First-principles data

| Formula | Symmetry | Case | Functional | Result | measured |
|---|---|---|---|---|---|
| B2NP | P3m1 | - | PBE0 | calculated widest band gap in the vicinity of the Fermi level 1.928 eV; calculated E_LUMO − E_HOMO 1.928 eV | - |
| Ge5Si3 | R3m | Sb substituting for Si (Sb_Si) (site 1 of 3), 1-in-12 replacement | r2SCAN | calculated widest band gap in the vicinity of the Fermi level 0.442 eV; calculated E_LUMO − E_HOMO 0.000 eV | - |
| Na3BiO4 | P2/c | Zr substituting for Bi, 1 in 4 | HSE06 | calculated widest band gap in the vicinity of the Fermi level 2.361 eV; calculated E_LUMO − E_HOMO 1.430 eV; total magnetization of the cell 1 μ_B; maximum site-projected spin moment 0.427 μ_B | undoped Na3BiO4 (monoclinic, P2/c): band gap 2.61 eV (powder) |
| In2GeSiO7 | Cm | - | HSE06@PBE | calculated widest band gap in the vicinity of the Fermi level 4.241 eV; calculated E_LUMO − E_HOMO 4.241 eV | - |